Simulation summary

Pt2Pd3Cu (P4/mmm) (-0.8% [100] uniaxial strain) was studied in r2SCAN, where its volume per atom equals 14 A^3/atom.
Within PET-OMAD-S (machine-learned potential), Zr4Pd4In2BiSb (I-4) (+0.5% (001) biaxial strain) is found to have a volume per atom of 21 A^3/atom.
Mo5Ir3Ni2 (Cm) (10 GPa) was studied in PBEsol, where its volume per atom equals 14 A^3/atom.
Ba4GeBr10 (I4/m) was studied in PET-OMat-S (machine-learned potential), where its volume per atom equals 37 A^3/atom.
Measurements on unstrained TiSi2 (Fddd) find a volume of 14.14 Å³/atom (diffraction). C40 TiSi2 (P6222) (-1% biaxial strain in the (10-10) plane) was studied in HISS, where its volume per atom equals 13 A^3/atom.
Within GFN1-xTB (tight binding), Ge10Sn3SiC2 (Cm) (+3.6% [010] uniaxial strain) is found to have a volume per atom of 22 A^3/atom.
Within TM, LaCdGa2Al4 (P4/mmm) is found to have a volume per atom of 20 A^3/atom.
In experiments on LaAg3Al2 (P6/mmm), the volume is 20.21 Å³/atom (diffraction). LaAg3Al2 (P6/mmm) was studied in vdW-DF-cx, where its volume per atom equals 20 A^3/atom.
Within r2SCAN, TaW2B4 (Immm) is found to have a volume per atom of 10 A^3/atom.
SiSb4Te7 (P-3m1) was studied in r2SCAN+rVV10, where its volume per atom equals 31 A^3/atom.
C2Si3 (Imma) (4.5 GPa) was studied in GFN1-xTB (tight binding) (remark: doubtful: it relaxed to a cell whose proportions differ from the given one's by over 8%), where its volume per atom equals 13 A^3/atom.
In experiments on unstrained Bi2Te3 (R-3m), the volume is 33.87 Å³/atom (diffraction). rhombohedral Bi2Te3 (R-3m) (+1.6% [0001] uniaxial strain) was studied in rVV10, where its volume per atom equals 36 A^3/atom.
Cd5Hg2Se7 (R3m) was studied in PBEsol, where its volume per atom equals 28 A^3/atom.
Within r2SCAN-L, NiAg2CuAl4 (P3m1) is found to have a volume per atom of 15 A^3/atom.
In experiments on Ca3WO6 (P21/c) at ambient pressure, the volume is 12.91 Å³/atom (diffraction). double perovskite Ca3WO6 (1.5 GPa) was studied in PBEsol, where its volume per atom equals 13 A^3/atom.
Within BEEF-vdW, Ca2CdZnSe4 (Fmm2) is found to have a volume per atom of 32 A^3/atom.